Computed values

Experimentally, unstrained Mg2GeO4 (Fd-3m) has a highest zone-centre phonon of 777 cm⁻¹ (powder, Raman). When Mg2GeO4 (magnesium orthogermanate) (space group P-3m1, No. 164) (-0.5% (0001) biaxial strain) is calculated with DFT (PBE) (remark: without LO-TO splitting), the maximum zone-center phonon frequency (no LO-TO splitting) is 750 cm^-1.
When SrPbTi2O6 (space group Pmm2, No. 25) (+1.6% (100) biaxial strain) is calculated with DFT (PBEsol) (remark: without LO-TO splitting), the maximum zone-center phonon frequency (no LO-TO splitting) is 674 cm^-1.
As measured, In0.5Ga0.5P (alloy, F-43m) has a highest zone-centre phonon of 372 cm⁻¹ (infrared transmission). When CuAu-type In0.5Ga0.5P is calculated with DFT-LDA (remark: without LO-TO splitting), the maximum zone-center phonon frequency (no LO-TO splitting) is 344 cm^-1.
We ran Stillinger-Weber (force field) on ordered Hg0.5Cd0.5Se (space group P3m1, No. 156) (under 3 GPa) (remark: without LO-TO splitting) and found that its maximum zone-center phonon frequency (no LO-TO splitting) is 261 cm^-1.